DFT results

- trigonal Cd6S5Se [P3m1, #156]: LDA computed E_gap 0.58 eV
- trigonal ordered InP0.5Sb0.5 [P3m1, #156], +1.5% uniaxial strain along [0001], other dimensions held: PBE computed E_gap 0.00 eV
- orthorhombic Pb4SSeTe2 [Pmm2, #25]: PBE computed E_gap 0.45 eV
- B1 VC, at 6 GPa: LDA computed E_gap 0.00 eV; vs lab value: VC (NaCl type, Fm-3m) at ambient pressure: band gap = 0 eV (a metal, no gap)
- hexagonal Pd6Ge2Si [P-62m, #189], P-62m order with 50% unlike pairs: PBE computed E_gap 0.00 eV
- trigonal ordered Mg0.5Cd0.5 [P3m1, #156], +1.5% biaxial strain in the (0001) plane: PBE computed E_gap 0.00 eV
- rhombohedral InGaS3 [R32, #155], +1.6% biaxial strain in the (0001) plane, other dimensions held: HSE06@PBE computed E_gap 1.06 eV; vs lab value: unstrained InGaS3 (P61): band gap = 2.73 eV (imaging spectroscopic ellipsometry)
- tetragonal HgMg2SeTe2 [I-4m2, #119]: PBE+D3(BJ) computed E_gap 0.72 eV
- orthorhombic LaY3N4 [Cmmm, #65], -1% biaxial strain in the (001) plane: PBE computed E_gap 0.00 eV
- PbO, two-dimensional structure: PBE computed E_gap 2.50 eV
- monoclinic ordered Ge0.8125Si0.1875 [Cm, #8], -1% uniaxial strain along [010]: GLLB-SC computed E_gap 0.33 eV
- monoclinic Cd2Hg2S2TeSe [Pm, #6]: HSE06 (remark: doubtful: the step to a band edge, which was taken from another method's bands, may not hold here) computed E_gap 0.00 eV
- cubic Ca2HgSb [Fm-3m, #225], +3% biaxial strain in the (111) plane: PBEsol computed E_gap 0.00 eV
- MgHgCl4 [P-4m2]: revPBE computed E_gap 2.49 eV
- rhombohedral Co2PF [R-3m, #166], at 6 GPa: PBEsol computed E_gap 0.00 eV
- cubic Si5C3 [P-43m, #215]: HSE06 computed E_gap 0.00 eV
- rhombohedral PbSc2ZrO6 [R32, #155], at 16 GPa: PW91 computed E_gap 2.08 eV
- trigonal GaAlAsSb [P3m1, #156], -0.8% biaxial strain in the (0001) plane: HSE06@PBE computed E_gap 0.80 eV
- monoclinic NbOBr3 [C2/m, #12]: optB88-vdW computed E_gap 1.35 eV
- strontiofluorite (SrF2): PBEsol+SOC computed E_gap 6.61 eV
- trigonal In4TeSe2S [P3m1, #156]: HSE06@PBE computed E_gap 0.77 eV
- orthorhombic In2Ga2P3Sb [Cmm2, #35], Ima2 order: PBE (remark: doubtful: so small a gap may close between the k-points) computed E_gap 0.10 eV
- orthorhombic Th2FeN3 [Immm, #71]: LDA computed E_gap 0.00 eV
- orthorhombic CsO [Immm, #71]: HSE06@PBE computed E_gap 3.23 eV
- orthorhombic InAl5N2As4 [Pmm2, #25]: SCAN (remark: doubtful: the gap is so narrow that the bands may be crossed or inverted) computed E_gap 0.11 eV
- PbSnSe2 [R-3m], +2.4% uniaxial strain along [11-20]: PBE computed E_gap 0.00 eV
- rhombohedral ordered Zr0.75Ti0.25Zn2 [R3m, #160]: PBEsol computed E_gap 0.00 eV
- orthorhombic Ga6P5As [Pmm2, #25], +0.8% biaxial strain in the (100) plane: HSE06@PBE computed E_gap 1.92 eV
- GaSe, two-dimensional structure, -0.8% uniaxial strain along a shortest lattice vector: PBEsol computed E_gap 2.17 eV
- rhombohedral ordered Si3.5Ge1.5C2 [R3m, #160], -1.5% biaxial strain in the (0001) plane: r2SCAN computed E_gap 0.00 eV
- trigonal AgPd [P3m1, #156], +2.4% biaxial strain in the (11-20) plane: AM05 computed E_gap 0.00 eV
- tetragonal TiTaRu2 [P4/mmm, #123], +4.5% shear strain between [100] and [001]: PBE computed E_gap 0.00 eV